Calculated properties

formula, symmetry, system, theory, remark, result, experiment
KCl3, "R-3m, rhombohedral", -, MACE-MPA-0+D3(BJ) (machine-learned potential), -, formation enthalpy -1.22 eV/atom, -
LaCrO3, "R-3c, rhombohedral", -, HSE06 hybrid DFT, not the ground state, calculated electronic band gap 3.63 eV, "LaCrO3 (orthorhombic, Pnma): optical gap = 3.4 eV (optical measurement)"
Cr7Ge, "Pm-3, cubic", -1% (001) biaxial strain, r2SCAN meta-GGA, -, mass per unit volume 7.891 g cm⁻³; ⟨d_NN⟩ 2.299 Å; min. Cr–1NN distance 2.214 Å; first-shell Cr bond distance (max.) 2.780 Å; strain perpendicular to the (001) plane 0.562 %, -
NaCdIrH6, "F-43m, cubic", -, SCAN, -, average electron effective mass 0.57 mₑ, -
Sr2PbS4, "P21/m, monoclinic", -, rev-vdW-DF2, doubtful: it includes the strain energy of another functional's geometry, formation enthalpy -1.30 eV/atom, -
Zn2In3AlO8, "R-3m, rhombohedral", -, evGW0@PBEsol, -, "calculated direct gap E_g,dir 3.345 eV", -
MgIrZn2, "I-4m2, tetragonal", -, r2SCAN-L, -, cell volume per atom 14.6 Å³/atom, -
rutile GeO2, P42/mnm, -, r2SCAN meta-GGA, -, a 4.411 Å; c 2.870 Å; mass per unit volume 6.223 g cm⁻³; ⟨d_NN⟩ 1.877 Å; min. O–1NN distance 1.877 Å; first-shell O bond distance (max.) 1.909 Å, "a = 4.395, c = 2.852 Å (argutite (tetragonal)), density = 6.28 g/cm³ (rutile, 298 K)"
LaYCu2O4, "P-3m1, trigonal", -, SevenNet-l3i5+D3(BJ) (machine-learned potential), -, elastic constant C44 8.46 GPa; ν_VRH 0.398, -
ordered Li3Sb0.5As0.5, "P-3m1, trigonal", 2:2 superlattice, DFT (PBEsol), -, m_h* (harmonic average over directions) 0.425 mₑ; G_Hill 26.65 GPa; isotropic Young's modulus in the Voigt–Reuss–Hill (VRH) scheme 62.79 GPa; ν_VRH 0.178; aggregate compressional wave velocity V_P 4.910 km/s; polycrystalline transverse sound velocity 3.072 km/s, -
ordered Mn2In0.5Al0.5, "Cmmm, orthorhombic", -, PET-OMat-S (machine-learned potential), -, G_Hill 87.34 GPa; isotropic Young's modulus in the Voigt–Reuss–Hill (VRH) scheme 218.5 GPa; ν_VRH 0.251; aggregate compressional wave velocity V_P 5.865 km/s; polycrystalline transverse sound velocity 3.383 km/s; Debye temperature (elastic) 474.2 K, -
SrCa2Ag, "P4mm, tetragonal", -, r2SCAN meta-GGA, -, ρ_0λ within the basal plane 18.29 10⁻¹⁶ Ω m²; out-of-plane (c-axis) ρλ product 18.71 10⁻¹⁶ Ω m², -
CaPd2Sn, "R-3m, rhombohedral", +4.5% uniaxial deformation along [1-100], HSE06 hybrid DFT, -, lowest zone-center optical phonon frequency (negative if imaginary) 76.79 cm⁻¹, -
ordered ZrIn0.5Al0.5, "P4/mmm, tetragonal", -, r2SCAN meta-GGA, -, electronic density of states near the Fermi level (within about 0.4 eV) 0.622 states/eV per atom, -
RbKHgP, P63mc, -, rVV10, -, cell volume per atom 32.2 Å³/atom, -
NbVMo, "P3m1, trigonal", -, DFT (PBEsol), -, electronic density of states near the Fermi level (within about 0.2 eV) 1.073 states/eV per atom; avg. Fermi velocity v_F 3.972 10⁵ m/s; G_Hill 62.34 GPa; isotropic Young's modulus in the Voigt–Reuss–Hill (VRH) scheme 170.5 GPa; elastic constant C11 297.0 GPa; elastic constant C12 168.1 GPa, "NbVMo (alloy, Im-3m): shear modulus = 61.1 GPa (Hill average of constants from in-situ neutron diffraction), Young's modulus = 167.9 GPa (Hill average of constants from in-situ neutron diffraction)"
Mn4Al4SiGe3, "I4mm, tetragonal", -, DFT (PBEsol), -, net spin moment 0.55 Bohr magnetons per atom, -
NaAuF2, "R-3m, rhombohedral", -, HSE06 hybrid DFT, -, calculated electronic band gap 2.74 eV, -
NbTi2Mo, "Fm-3m, cubic", -, PET-MAD-S 1.6 (machine-learned potential), -, elastic constant C11 124.7 GPa; elastic constant C12 134.5 GPa; elastic constant C44 9.13 GPa, -
NbWTiO9, P3m1, on the lattice of NbWIrO9, HSE06 hybrid DFT, doubtful, calculated electronic band gap 0.22 eV, -
Mn2P, P4/nmm, on the lattice of Mn2As, SevenNet-l3i5 (machine-learned potential), -, lowest zone-center optical phonon frequency (negative if imaginary) 49.82 cm⁻¹, -
ordered Hf0.5Ti0.5O2, "I41md, tetragonal", "+3.6% strain along the [001] axis, no transverse cell relaxation", HSE06 hybrid DFT, -, lowest zone-center optical phonon frequency (negative if imaginary) -149.6 cm⁻¹, -
Ag2InGaSeTe3, "P1, triclinic", external pressure of 4 GPa, DFT (PBEsol), without LO-TO splitting, highest phonon wavenumber at q = 0 (without LO–TO splitting) 244 cm⁻¹, -
zinc-blende CdS, -, -, PBEsol+D3(BJ), -, n_e − n_o 0.000, "CdS (P63mc): size of the birefringence = 0.018 (single crystal, at 650 nm)"